Simulation summary

compound  space group  case  theory  remark  result  experiment
La<sub>2</sub>ScAlO<sub>6</sub>  C2/m, No. 12  (100) plane strained biaxially by +3%  HSE  -  calculated direct gap E<sub>g</sub>,dir 5.213 eV  -
GaTe  -  atomically thin sheet  r²SCAN  -  average in-plane Young's modulus of the sheet 64.41 N/m  -
ordered Mg<sub>0.25</sub>Cd<sub>0.25</sub>Zn<sub>0.5</sub>O  Pm, No. 6  -  HSE06@PBE  -  calculated energy gap 2.3 eV  -
Pt<sub>2</sub>NCl  P-4m2, No. 115  +1.6% biaxial strain parallel to (001), zero out-of-plane strain  GGA-PBE  -  elastic strain energy 5.528 meV/atom; half-trace of the in-plane stress tensor (compression negative) 3.663 GPa  -
Ga<sub>2</sub>AlN<sub>3</sub>  Imm2, No. 44  +2% axial strain along [010] at fixed cross-section  r2SCAN+rVV10+SOC  -  directionally averaged hole effective mass (harmonic mean) 0.521 m_0; elastic strain energy 5.301 meV/atom; σ<sub>uniaxial</sub> (tensile > 0) 7.605 GPa  -
Mg<sub>3</sub>GeO<sub>4</sub>  Cm, No. 8  -  rev-vdW-DF2  -  electron effective mass 0.64 m_0  -
ordered GaP<sub>0.25</sub>As<sub>0.75</sub>  Fmm2, No. 42  -  PBE0@PBE  -  calculated energy gap 2.3 eV  GaP0.25As0.75 (alloy, F-43m): band gap = 1.72 eV (film, photoluminescence)
Li<sub>2</sub>Be<sub>2</sub>CTe  P4mm, No. 99  -  PW91  -  enthalpy of formation -0.1 eV atom⁻¹  -
Al3P2As  P3m1  +1% uniaxial strain along [0001]  PBE+D3(BJ)  -  calculated direct gap E<sub>g</sub>,dir 2.475 eV  -
Sr<sub>2</sub>CrVO<sub>6</sub>  P4/mmm, No. 123  -  GGA-PBEsol  not the ground state  average volume per atom 11 Å³ per atom  -
Hg2SnSe2Te  Imm2  -  GGA-PBEsol  -  average volume per atom 25 Å³ per atom  -
hcp Cd  P63/mmc  -  AM05  -  average volume per atom 21 Å³ per atom  volume = 21.59 Å³/atom (diffraction)
ScSbSeTe<sub>2</sub>  -  atomically thin sheet  GGA-PBE  doubtful  electron affinity (EA) 3.5 eV  -
GeSi3O8  C2/m  +1% uniaxial strain along [001]  rigid-ion Morse (force field)  -  elastic strain energy 0.941 meV/atom; σ<sub>uniaxial</sub> (tensile > 0) 3.455 GPa  -
Ca2CdSnF8  P4mm  -  PBE+D3(BJ)  -  electron effective mass 0.79 m_0  -
ordered AlSe<sub>0.5</sub>S<sub>0.5</sub>  P-6m2, No. 187  (0001) plane strained biaxially by +4.5%  r2SCAN+D4  doubtful  electron effective mass 0.64 m_0  -
TiN  -  (001) plane strained biaxially by -3%  PET-MAD-S 1.6 (machine-learned potential)  -  elastic strain energy 36.41 meV/atom; half-trace of the in-plane stress tensor (compression negative) -21.89 GPa  -
TiVO<sub>4</sub>  P2<sub>1</sub>/c, No. 14  uniaxially strained by -1.6% along [100]  DFT-LDA  -  calculated energy gap 0.0 eV  -
Ru7Pt  Im-3m  -  GGA-PBEsol  -  electron spin polarization in an energy window around E<sub>F</sub> 1.68 %; maximum atom-resolved spin moment 0.619 μ_B  -
MgZnGa4O8  F-43m  +1.2% biaxial strain in the (110) plane  SevenNet-l3i5 (machine-learned potential)  -  average volume per atom 11 Å³ per atom  -
NaAg<sub>2</sub>PS<sub>4</sub>  I-4, No. 82  -  PBE+D4  -  average volume per atom 22 Å³ per atom  -
ordered Na<sub>0.5</sub>Li<sub>0.5</sub>Te<sub>0.25</sub>Se<sub>0.75</sub>  P3m1, No. 156  -  r2SCAN+D4  -  calculated energy gap 0.4 eV  -
ordered PbS<sub>0.875</sub>Se<sub>0.125</sub>  P2/m, No. 10  (001) plane strained biaxially by -0.75%  r²SCAN  -  largest S–ligand distance in the first coordination shell 3.007 angstrom; strain perpendicular to the (001) plane 0.765 %  -
Mg<sub>3</sub>S<sub>2</sub>Se  P3m1, No. 156  -  PW91  -  average volume per atom 24 Å³ per atom  -